Computed values

trigonal In2Zn2N3 (P-3m1) / DFT (r2SCAN) / total magnetic moment per atom: 0.0 Bohr magnetons per atom
tetragonal AlPt5Si (P4/mmm) / DFT (PBEsol) / ΔHf: -0.7 eV/atom
RbLiO (P4/nmm) / hybrid DFT (HSE06) / calculated min. direct gap: 1.77 eV / calculated Eg (with SOC): 1.75 eV / theoretical density: 3.52 g/cm^3 / energy above the convex hull of competing phases: 32 meV atom⁻¹
CsCuHfSe3 (Pnma), (100) surface / the study of adsorption in HSE06+D4 (starting from r²SCAN+rVV10's structures) / adsorption energy E_ads of CO calculated using HSE06 with the D4 dispersion correction: -0.21 eV
Ba2PdHO2 (Immm), (001) surface / the study of adsorption in BEEF-vdW (on RPBE's structures) / BEEF-vdW error estimate for E_ads(O): 0.17 eV
La3ZnGaSeS6 (P63) / r²SCAN+rVV10 / total magnetic moment per atom: 0.0 Bohr magnetons per atom
orthorhombic Bi2SrSe4 (Pnma) / r²SCAN+rVV10 / ΔHf: -1.0 eV/atom
cubic Al4Cu3TlO12 (Im-3) / DFT (r2SCAN) / cell volume per atom: 9 Å³ per atom
GaAlO3 (R-3) / hybrid DFT (HSE06) / calculated min. direct gap: 6.17 eV; vs measured: GaAlO3 (alloy, R-3c): band gap = 6.45 eV (film, XPS energy-loss onset)
trigonal V7Li2S8 (P-3m1) / DFT (r2SCAN) / theoretical density: 3.92 g/cm^3 / energy above the convex hull of competing phases: 40 meV atom⁻¹ / energy of cohesion: 4.81 eV/atom
tetragonal Zn3Na6Si3Se8S4 (I-42m) / hybrid DFT (HSE06) / calculated VBM–CBM gap: 3.3 eV
hexagonal TaTi2NaN4 (P6_3/mmc) / DFT (r2SCAN) / cell volume per atom: 11 Å³ per atom
layered perovskite RuSr2O4 / DFT (r2SCAN) / theoretical density: 5.88 g/cm^3 / energy above the convex hull of competing phases: -11 meV atom⁻¹ / energy of cohesion: 5.39 eV/atom / N(EF): 0.22 per eV per atom; vs measured: density = 5.911 g/cm³ (K2NiF4 type)
rhombohedral TlAl3B4O12 (R32) / G0W0@r²SCAN (with r²SCAN's spin-orbit coupling added) / calculated spin-orbit-corrected G0W0 minimum direct gap: 4.44 eV / calculated Eg,dir − Eg (G0W0+SOC): 0.13 eV
monoclinic SrH2Te2O8 (P2_1/c) / a learned potential, on slabs that it relaxed and DFT didn't / mean surface energy γ of the equilibrium morphology (slabs relaxed by ML force field, not by DFT): 0.69 J/m2 / Wulff area fraction of the main facet family from slabs relaxed with a machine-learning potential but not with DFT: 27 % / equilibrium morphology flatness from MLFF-optimised slabs without DFT re-optimisation: 1.44 / elongation of the Wulff polyhedron based on surface slabs relaxed by a machine-learned force field instead of DFT: 1.17 / ECS sphericity from MLFF-relaxed slabs without DFT relaxation: 0.91
tetragonal AlZn2AgTe4 (I-42m) / derived from HSE06, and from the study of doping limits (r²SCAN, against HSE06's band edges) / energy span from the hole-doping limit to the electron-doping limit: 1.00 eV
Mg4Zn3O7 (P63) / hybrid DFT (HSE06) / Nv*K* (electrons, HSE06): 1 / me* (HSE06, lightest direction): 0.33 m_0 / HSE06 conduction-band effective mass in the heavy-mass direction: 0.34 m_0 / assured Fermi surface complexity factor for electrons from HSE06: 1 / assured electron DOS mass mde calculated with the HSE06 hybrid functional: 0.33 m_0 / HSE06 minimum same-k energy spacing from the lowest conduction band to the next near the conduction band minimum (up to 5 eV): 3.27 eV
hexagonal ReV3Hf2 (P6_3/mmc) / DFT (r2SCAN) / energy above the convex hull of competing phases: -30 meV atom⁻¹ / N(EF): 1.21 per eV per atom
tetragonal Li7O2Cl3 (I4/mmm) / r²SCAN+rVV10 / cell volume per atom: 12 Å³ per atom
ZrGa4 (P4/mmm) / DFT (r2SCAN) / theoretical density: 6.97 g/cm^3 / energy above the convex hull of competing phases: 34 meV atom⁻¹ / energy of cohesion: 3.79 eV/atom / N(EF): 0.33 per eV per atom
tetragonal AlCuPt2 (I4/mmm), (112) facet / DFT (r2SCAN) (remark: on (112), C next to Pt, O to Al, Cu and Pt) / r2SCAN dissociative adsorption energy of CO2 (adjacent fragments): -0.36 eV
rhombohedral Pt3Te8 (R-3), (11-20) facet, terminated at a different atomic plane / DFT (r2SCAN) / specific surface energy: 0.3 J/m2
orthorhombic Nb2BaO6 (C222_1) / DFT (r2SCAN) / ΔHf: -3.1 eV/atom
BaTa2O6 (Pmma) / DFT (r2SCAN) / electronic part of the relative permittivity (εel): 4.63 / lowest optical phonon frequency ω_opt(Γ): -45 cm^-1 / top of the phonon spectrum at Γ with the LO–TO correction applied: 922 cm^-1